Computed values

- MgCdZn4Se2Te4 (C222), +3.6% shear strain between [100] and [010]: r²SCAN calculated VBM–CBM gap 1.59 eV
- Zr-Rh-Au-Al compound Zr3Rh2AuAl3 (P-62m): HSE06 calculated VBM–CBM gap 0.00 eV
- BaCuAgSnS3Se (P1): PBEsol0 calculated VBM–CBM gap 2.44 eV
- hexagonal BaBr2 (P-62m), +3% uniaxial strain along [1-100]: GW (G₀W₀@r2SCAN) calculated VBM–CBM gap 6.01 eV
- Ba4BiAsO8 (Cmmm), on the lattice of Ba4BiSbO8: r2SCANh calculated VBM–CBM gap 2.46 eV
- Be2Sn2P3As (C2), +2.4% biaxial strain in the (001) plane: mBJ calculated VBM–CBM gap 1.31 eV
- β-V2O5 (P21/m): DD-r2SCANH calculated VBM–CBM gap 3.16 eV; vs experimental value: V2O5 (orthorhombic Pmmn): optical gap 2.08 eV (powder, 300 K, UV-vis diffuse reflectance)
- K2Sn2Se5O (P1): HSE06 calculated VBM–CBM gap 2.27 eV
- Mg-Ga compound MgGa2 (Fd-3m): HSE06 calculated VBM–CBM gap 0.00 eV
- 1T-VSe2 (P-3m1): SCAN calculated VBM–CBM gap 0.00 eV
- RbCd2BO3Br2 (R32), on the lattice of RbZn2BO3Br2: HSE06 calculated VBM–CBM gap 4.05 eV
- Ba-Au compound BaAu (P63/mmc): HSE03 calculated VBM–CBM gap 0.00 eV